crystal & symmetry & theory & result & expt. \\
\hline
tetragonal SrAl$_{4}$ & I4/mmm, No. 139 & LDA & density of states within about 0.2 eV of the Fermi level 0.254 states/eV per atom & - \\
cubic SrRuO$_{3}$ & Pm$\bar{3}$m, No. 221 & PBE & volume 12.5 Å³ per atom & SrRuO3 (Pnma): volume 12.08 Å³/atom (diffraction) \\